Compound & Space group & System & Method & Remark & Maximum zone-center phonon frequency (no LO-TO splitting) [1/cm] & observed \\
\hline
titanium tin oxide TiSnO4 & I41md & - & DFT (PBEsol) & without LO-TO splitting & 756 & - \\
Al3InP2Sb2 & Cm & +2% biaxial strain in the (001) plane, other dimensions held & SevenNet-0 (machine-learned potential) & without LO-TO splitting & 364 & - \\
ordered Mg0.25Cd0.75O & P-43m & - & hybrid DFT (HSE06) & without LO-TO splitting & 506 & - \\
wolframite-type MoNiO4 & - & +2.4% uniaxial strain along [100], other dimensions held & hybrid DFT (HSE06) & not the ground state; without LO-TO splitting & 882 & unstrained MoNiO4 (P2/c): highest zone-centre phonon 852 cm⁻¹ (polycrystal, 295 K, Raman spectroscopy) \\